Hf<sub>2</sub>WB<sub>2</sub> (P4/mbm, no. 127) by PET-MAD-S 1.6 (machine-learned potential) => lowest ω<sub>opt</sub>(Γ) (< 0 if imaginary) 118.5 cm-1
ordered Cd<sub>0.25</sub>Zn<sub>0.75</sub>O (P-43m, no. 215) by r²SCAN => hole eff. mass (directional harmonic avg.) 0.401 m_0
AgAlO2 (P3m1) by HSE03 => calculated minimum direct energy gap 3.159 eV
BaAl<sub>2</sub>C<sub>2</sub> (P-3m1, no. 164) by r²SCAN => formation energy from the elements -0.14 eV/atom
Cs2Na2HgAs2 (R-3m) by PET-OMat-S+D3(BJ) (machine-learned potential) => atomic volume 37.3 Å3/atom
BaNi<sub>3</sub> (R-3m, no. 166) by OFR2 => atomic volume 18.8 Å3/atom
Al4GaN5 (Immm), -1.2% biaxial strain in the (001) plane by r²SCAN (remark: without LO-TO splitting) => highest Γ-point phonon frequency 812 cm-1
CsRbSe (F-43m) by GGA-PBEsol => effective mass of electrons 0.32 m_0
high-temperature tetragonal NbPO<sub>5</sub> by HSE06 => calculated minimum direct energy gap 5.190 eV
Mg<sub>2</sub>CuAgSb<sub>2</sub> (P-4m2, no. 115) by r2SCAN+D4 => density of states within about 0.4 eV of the Fermi energy 0.102 states/eV per atom
BaWO3 (Pm-3m) by r²SCAN => density of states within about 0.2 eV of the Fermi energy 0.335 states/eV per atom
BaTeWO6 (P3) by r²SCAN => low-frequency dielectric constant 26.4
LiAlI4 (I-4) by DD-RSH-CAM => calculated minimum direct energy gap 6.164 eV
Ga<sub>3</sub>AlN<sub>2</sub>As<sub>2</sub> (Cm, no. 8) by PET-OMAD-S (machine-learned potential) => formation energy from the elements -0.30 eV/atom
Ba<sub>2</sub>Mn<sub>2</sub>FeCoP<sub>4</sub> (C222, no. 21) by r²SCAN (remark: doubtful: a missing or small moment may come from starting with too little spin, or none) => average bond length from Co to its 4 closest atoms 2.209 angstrom
K4Na2PSb (P-6m2) by HSE06 => formation energy from the elements -0.40 eV/atom
Cs<sub>2</sub>BaSrCl<sub>6</sub> (P4/m, no. 83) by PBEsol+D3 (remark: doubtful) => hole eff. mass (directional harmonic avg.) 1.614 m_0
V<sub>3</sub>Mo (Immm, no. 71) by HISS => calculated bandgap energy 0.00 eV
CuIn<sub>3</sub>P<sub>2</sub>S<sub>2</sub> (P-4m2, no. 115) by HSE12 => calculated minimum direct energy gap 1.419 eV
ordered Ba<sub>0.75</sub>Ca<sub>0.25</sub>Se (P4/mmm, no. 123), -1.5% uniaxial deformation along [110] by GGA-PBEsol => low-frequency dielectric constant 20.2
LaN (P6<sub>3</sub>/mmc, no. 194) by HSE06 => atomic volume 21.3 Å3/atom [measured: LaN (Fm-3m): volume = 18.30 Å³/atom (diffraction)]
InGa<sub>2</sub>AlAsSb<sub>3</sub> (Cm, no. 8) by GGA-PBEsol (remark: doubtful: the gap is so narrow that the bands may be inverted) => hole eff. mass (directional harmonic avg.) 0.048 m_0
Ta<sub>2</sub>WSiC<sub>4</sub> (P3m1, no. 156), under biaxial strain of +1.6% in the (0001) plane by OFR2 => density of states within about 0.2 eV of the Fermi energy 0.513 states/eV per atom, E<sub>strained</sub> − E<sub>unstrained</sub> 5.932 meV/atom, direction-averaged in-plane stress σ<sub>ip</sub> (positive for tension) 4.567 GPa
Mg<sub>3</sub>CdZn<sub>2</sub>Se<sub>6</sub> (P3m1, no. 156) by PET-MAD-S 1.6+D3(BJ) (machine-learned potential) => lowest ω<sub>opt</sub>(Γ) (< 0 if imaginary) 26.80 cm-1, mean κ<sub>lat</sub> (T = 300 K) 7.073 W m-1 K-1, κ<sub>L</sub> (⊥ c, 300 K) 8.673 W m-1 K-1, lattice thermal conductivity parallel to c (300 K) 3.874 W m-1 K-1, Tr(κ<sub>L</sub>)/3 at 300 K with zero isotopic mass variance 7.449 W m-1 K-1
NaAuC<sub>2</sub> (P4/mmm, no. 123) by HSE06 (remark: doubtful: two programs disagree under PBEsol) => mean distance d<sub>avg</sub> of the 2 nearest atoms from the Au site 1.989 angstrom
K<sub>3</sub>NaC<sub>4</sub>N<sub>4</sub> (Fmm2, no. 42) by GGA-PBEsol (remark: doubtful: the cell and its end members may not have kept one structure) => energy of mixing ΔE<sub>mix</sub> (reference states: NaCN and KCN, both in space group Pmmn) 8.417 meV/atom
Hg<sub>2</sub>Zn<sub>4</sub>S<sub>3</sub>Se<sub>3</sub> (P3m1, no. 156), -1% uniaxial deformation along [0001] by Stillinger-Weber (force field) (remark: without LO-TO splitting) => highest Γ-point phonon frequency 451 cm-1
TaV<sub>3</sub> (Fm-3m, no. 225) by r2SCAN+SOC => formation energy from the elements 0.04 eV/atom
PbFCl-type LaSeF (P4/nmm) by r²SCAN (remark: without LO-TO splitting) => highest Γ-point phonon frequency 299 cm-1
YPdRhGe<sub>2</sub> (I-4m2, no. 119) by LAK => calculated bandgap energy 0.00 eV
B27 TiSi by GGA-PBEsol => resistivity ρ at 300 K 19.6 μΩ-cm [measured: resistivity = 63 μΩ cm (298 K)]
ordered Cs<sub>0.5</sub>Na<sub>0.5</sub>S (Imm2, no. 44) by HSE06 => atomic volume 38.2 Å3/atom